Calculated properties

According to r2SCANh, monoclinic strontium metaniobate has a volume of 13.2 Å³ per atom. Experiment gives SrNb2O6 (P21/c) a volume of 13.18 Å³/atom (diffraction). At the r2SCAN+U level, TiV(PO<sub>4</sub>)<sub>2</sub> (#146) shows a density of 3.26 g/cm³ and an energy above competing phases of 10 meV/atom.